DFT results

crystal & symmetry & functional & bulk modulus [GPa] & lab value \\
\hline
TaNb2C3 & C2/m & GGA-PBEsol & 329 & - \\
zircon-type O4TbV & - & r²SCAN & 143 & bulk modulus 122 GPa (zircon, powder, 300 K, high-pressure synchrotron XRD) \\
tetragonal cesium magnesium fluoride (Cs2MgF4) & I4/mmm, tetragonal & r2SCAN+rVV10 & 44 & - \\
triclinic bismuth molybdenum oxide (BiMoO4) & P-1, triclinic & r²SCAN & 77 & - \\
orthorhombic CoGeMn & - & r²SCAN & 152 & - \\
monoclinic yttrium aluminum nitride (YAl3N4) & Cm, monoclinic & LDA & 171 & - \\
tetragonal HfTaNb intermetallic & P4/nmm, tetragonal & r²SCAN & 142 & - \\
orthorhombic zirconium ruthenium silicide (Zr3RuSi3) & Pnma, orthorhombic & r²SCAN & 167 & - \\
cubic W3Re intermetallic & Pm-3n, cubic & r²SCAN & 334 & - \\
orthorhombic yttrium iridium germanide (YIrGe2) & Immm, orthorhombic & r²SCAN & 134 & - \\
triclinic iron gallium silicide (Fe3Ga3Si2) & P-1, triclinic & r²SCAN & 132 & - \\
tetragonal ZrNiAu intermetallic & I4mm, tetragonal & r²SCAN & 162 & - \\
tetragonal calcium europium indium nitride (Ca2Eu2In2N) & I4_1/amd, tetragonal & r²SCAN & 45 & - \\
rhombohedral Na12Cd7In intermetallic & R-3, rhombohedral & r2SCAN+rVV10 & 18 & - \\
tetragonal Pd2Ag2Al intermetallic & I4/mmm, tetragonal & GGA-PBEsol & 148 & - \\
monoclinic CO2Sc3 & C2/m, monoclinic & r²SCAN & 181 & - \\
tetragonal Ag2BGaS4 & I-4, tetragonal & r2SCAN+rVV10 & 84 & - \\
hexagonal Sc2Fe3Ir intermetallic & P6_3/mmc, hexagonal & r²SCAN & 128 & - \\
monoclinic strontium manganese silver antimonide (Sr8Mn15AgSb16) & Cm, monoclinic & r2SCAN+rVV10 & 47 & - \\
tetragonal palladium indium silicide (Pd7InSi2) & I4/mmm, tetragonal & r²SCAN & 169 & - \\
triclinic scandium tungsten oxide (ScWO4) & P-1, triclinic & r²SCAN & 193 & - \\
hexagonal barium copper germanide (BaCu2Ge) & P6_3/mmc, hexagonal & r²SCAN & 59 & - \\
tetragonal hafnium chromium antimonide (Hf5CrSb2) & I4/mcm, tetragonal & r²SCAN & 120 & - \\
GdInO3 & Ibca & r²SCAN & 150 & - \\
DyGaAl & P-6m2 & r²SCAN & 80 & - \\
monoclinic lithium barium molybdenum nitride (LiBa4Mo2N7) & P2/c, monoclinic & r²SCAN & 66 & - \\
monoclinic Bi7HfS48Sb24 & Cm, monoclinic & r2SCAN+rVV10 & 32 & - \\
hexagonal hafnium cobalt boride (HfCo3B2) & P6/mmm, hexagonal & r2SCAN+rVV10 & 278 & - \\
trigonal yttrium scandium nitride (Y2ScN3) & P-3m1, trigonal & r²SCAN & 181 & - \\
hexagonal PrPd2In intermetallic & P6_3/mmc, hexagonal & r²SCAN & 97 & - \\
rhombohedral B2CoO6Sn & R-3, rhombohedral & r2SCAN+U & 169 & - \\
LaCo5P3 & Cmcm & r²SCAN & 174 & - \\